Computed values

LDA run on bismuth zinc oxyborate (Pba2) finished: static ε_r = 19.1; vs measured: static permittivity 18.5 (orthorhombic, single crystal, 298 K, component eps22, constant stress)
DD-r²SCANH with spin-orbit coupling run on YCd₄O(BO₃)₃ (Cm), on the r2SCAN structure finished: calculated E_g^dir = 5.27 eV
GGA-PBEsol run on CuSiO3·H2O (R-3) finished: E_form = -1.59 eV atom⁻¹; vs measured: formation enthalpy -324.8 kcal/mol for CuSiO3(H2O) (dioptase)
r²SCAN run on orthorhombic tritantalum pentanitride finished: unit cell dimension a = 3.874 angstrom, lattice parameter b = 10.263 angstrom, lattice constant c = 10.297 angstrom; vs measured: a = 3.893, b = 10.264, c = 10.264 Å (diffraction, on the paper's own axes)
GGA-PBE run on MgCr2O4 (Cmcm) finished: spin magnetic moment of Cr = 2.27 μB; vs measured: MgCr2O4 (phase not stated): ordered moment 2.63 μB (for Cr, 4.2 K)
BEEF-vdW run on GaMo₄S₈ (F-43m) finished: unit cell dimension a = 9.859 angstrom; vs measured: a = 9.73 Å (single crystal, X-ray diffraction)
LAK run on L10 titanium monoaluminide finished: spin magnetic moment of Ti = 0.61 μB
optB88-vdW run on silver(I) iodate (Pca2₁) finished: E_form = -0.40 eV atom⁻¹; vs measured: formation enthalpy -171.1 kJ/mol (298 K)
PBE+D3 run on W5B21 (P63/m) finished: unit cell dimension a = 8.936 angstrom, lattice constant c = 6.316 angstrom
PBE+D3 run on RhGa₃ (P4₂/mnm) finished: E_form = -0.41 eV atom⁻¹; vs measured: formation enthalpy -179.6 kJ/mol, or -0.4654 eV/atom (powder, high-temperature direct synthesis calorimetry)
vdW-DF3-opt2 run on Cu2ZnSnS4 (I-4) finished: unit cell dimension a = 5.428 angstrom, lattice constant c = 10.851 angstrom; vs measured: a = 5.427 Å (tetragonal)
revPBE run on K3B6O10Cl (R3m) finished: unit cell dimension a = 10.249 angstrom, lattice constant c = 9.252 angstrom; vs measured: a = 10.062, c = 8.836 Å (293 K, diffraction)
PBE0 run on Pb₇O₄(BO₃)Br₃ (C2/c) finished: unit cell dimension a = 16.705 angstrom, lattice parameter b = 8.932 angstrom, lattice constant c = 21.757 angstrom, lattice parameter β = 98.58 °
r²SCAN0 run on EuAuSb (P63/mmc) finished: unit cell dimension a = 4.686 angstrom, lattice constant c = 8.632 angstrom; vs measured: a = 4.669, c = 8.486 Å
rev-vdW-DF2 run on TmPt2 (Fd-3m) (remark: 4f moments left out) finished: net spin moment = 0.00 μ_B/atom
optB88-vdW run on orthorhombic ZnGeN2 (Pna21) finished: E_form = -0.30 eV atom⁻¹
HSEsol run on tetragonal BiOBr (P4/nmm) finished: frequency of the highest optical mode at Γ with LO–TO splitting = 547 cm⁻¹
HSE run on chalcopyrite silver aluminum diselenide, on the r2SCAN structure finished: calculated band-gap energy = 2.28 eV; vs measured: band gap 2.55 eV (chalcopyrite)
diffusion Monte Carlo run on disodium trititanate (P2₁/m), on the r2SCAN structure finished: energy required to separate the solid into free neutral atoms = 5.79 eV atom⁻¹
vdW-DF2 run on Ba₃Gd₂P₄S₁₆ (Pbcn) finished: spin magnetic moment of Gd = 6.88 μB
GLLB-SC run on CsYTe₃O₈ (R-3), on the r2SCAN structure finished: calculated E_g^dir = 5.64 eV
HSE run on cubic dithallium dicadmium sulfate finished: unit cell dimension a = 10.524 angstrom; vs measured: a = 10.421 Å (295 K, diffraction)
r²SCAN run on Nd₄InSbS₉ (P4₃2₁2) finished: average volume per atom = 24.3 Å³ per atom; vs measured: volume 23.53 Å³/atom (293 K, diffraction)
r²SCAN+D3 run on SrCrO4 (P21/c) finished: unit cell dimension a = 6.707 angstrom, lattice parameter b = 7.360 angstrom, lattice constant c = 8.567 angstrom, lattice parameter β = 126.72 °; vs measured: a = 7.065, b = 7.376, c = 6.741 Å (monazite-type, P21/n setting, powder XRD, on the paper's own axes)